Simulation summary

compound; symmetry; experiment; method; remark; result
PdSnTi; P63/mmc, hexagonal; -; DFT-r2SCAN; -; density of states at the Fermi level 0.57 per eV per atom
Ge2PtY; Immm, orthorhombic; -; DFT-r2SCAN; -; cell volume per atom 19.3 Å³/atom
CrRb3S4; Ccc2, orthorhombic; -; DFT-r2SCAN; -; ferromagnetic stabilization energy relative to the lowest competing magnetic order 0.0 meV per magnetic atom
HgO2Rb2; I4/mmm, tetragonal; -; DFT-r2SCAN; -; "ρ_calc 5.50 g/cc; energy relative to the most stable decomposition products -248 meV per atom; cohesive energy (E_coh) 2.68 eV/atom"
SSeV2; P-6m2, hexagonal; -; r2SCAN+rVV10; -; cell volume per atom 16.9 Å³/atom
AlCdGaS4; I-4, tetragonal; -; an optimally tuned hybrid (PBE-based); -; "tuned SR EXX fraction 32.5 %; Wannier spread Ω of the orbital used for tuning 2.09 Å²"
NaCl-type radium oxide; -; -; DFT-r2SCAN; -; cell volume per atom 23.5 Å³/atom
GdAu2Si2; I4/mmm; volume 18.30 Å³/atom (diffraction); DFT-PBE; -; cell volume per atom 18.9 Å³/atom
MgHf2N2Se2; R-3m; -; DFT-PBE; -; net spin moment 0.00 Bohr magnetons per atom
HfFe4As2; P42/mnm; -; DFT-r2SCAN; -; "largest atomic magnetic moment 2.59 Bohr magnetons; saturation magnetic polarisation Js 1.16 T; absolute spin polarisation at the Fermi level 58 %; ferromagnetic stabilization energy relative to the lowest competing magnetic order 57 meV per magnetic atom"
Ti4PbBi; I4mm; -; DFT-r2SCAN; -; formation enthalpy -0.16 eV/atom
MnS2Zn; P-4m2, tetragonal; -; DFT-r2SCAN; -; formation enthalpy -1.05 eV/atom
BrO2P; Pc, monoclinic; -; r2SCAN+rVV10; -; net spin moment 0.00 Bohr magnetons per atom
CaMn3O6; R3; -; DFT-r2SCAN; -; net spin moment 0.00 Bohr magnetons per atom
CoK2O4Ti; C2/m, monoclinic; -; r2SCAN+U; -; "largest atomic magnetic moment 2.59 Bohr magnetons; saturation magnetic polarisation Js 0.00 T; ferromagnetic stabilization energy relative to the lowest competing magnetic order -1.5 meV per magnetic atom"
CsHo3Te5; Pnma, orthorhombic; -; DFT-HSE06; 4f levels left out; computed bandgap 1.36 eV
AuI3Rb; C2/m, monoclinic; -; DFT-PBE; -; net spin moment 0.00 Bohr magnetons per atom
SrGd2Mg2; I4/mmm; -; DFT-PBE; -; cell volume per atom 32.3 Å³/atom
TlAgTiF7; P21; -; r2SCAN+U; -; formation enthalpy -2.64 eV/atom
CrCs2Mn2Se4; Ibam, orthorhombic; -; DFT-r2SCAN; -; formation enthalpy -1.12 eV/atom
Li5TlO4; Pmmn; -; DFT-r2SCAN; -; net spin moment 0.00 Bohr magnetons per atom
TaReB3; Cmcm; -; DFT-PBE; -; incompressibility 318 GPa
Br2Cs3CuF3; P-1, triclinic; -; DFT-r2SCAN; -; energy relative to the most stable decomposition products 38 meV per atom
Gd2Cu4GeSi3; P4/mmm; -; r2SCAN+rVV10; the magnetic order is undecided; net spin moment 0.00 Bohr magnetons per atom
KMg4P3; R-3m; -; r2SCAN+rVV10; -; "ρ_calc 2.07 g/cc; energy relative to the most stable decomposition products 27 meV per atom; cohesive energy (E_coh) 3.14 eV/atom"
CaP2Si; I-42d, tetragonal; -; r2SCANh; -; cell volume per atom 21.6 Å³/atom
Se4SiSr2; P21/m, monoclinic; -; HSE06, on r2SCAN's cells; -; "HSE06 band gap volume deformation potential 0.00 eV; HSE06 gap pressure coefficient ∂Eg/∂p -0.1 meV per GPa"
As2SiTi5; Cmcm, orthorhombic; -; DFT-r2SCAN; -; cell volume per atom 15.6 Å³/atom
magnesium pyrosulfate; P-1, triclinic; -; DFT-r2SCAN; -; "ρ_calc 2.50 g/cc; energy relative to the most stable decomposition products 8 meV per atom; cohesive energy (E_coh) 4.53 eV/atom"
AsCl3Sr3; Pm-3m, cubic; -; r2SCAN+rVV10; -; formation enthalpy -2.39 eV/atom
Nb2BN; Cmcm; -; DFT-PBE; -; net spin moment 0.00 Bohr magnetons per atom
As8P8Te4; P21/c, monoclinic; -; DFT-r2SCAN; -; "ρ_calc 3.89 g/cc; cohesive energy (E_coh) 2.93 eV/atom"